Computed values

crystal & symmetry & case & method & result & expt. \\
\hline
CuAl2-type Fe$_2$B & - & - & DFT (LDA) & average DOS within approximately ±0.4 eV of the Fermi level 0.997 states/eV per atom; electron spin polarization in an energy window around E$_F$ -5.77 %; maximum site-projected spin moment 1.595 μ_B & ordered moment 1.9 μB (tetragonal CuAl2-type, for Fe) \\
CuS & P4$_2$/mmc, tetragonal & point defect Ag$_\text{Cu}$, on 1 of 16 sublattice sites & DFT (LDA) & average DOS within approximately ±0.4 eV of the Fermi level 0.373 states/eV per atom & - \\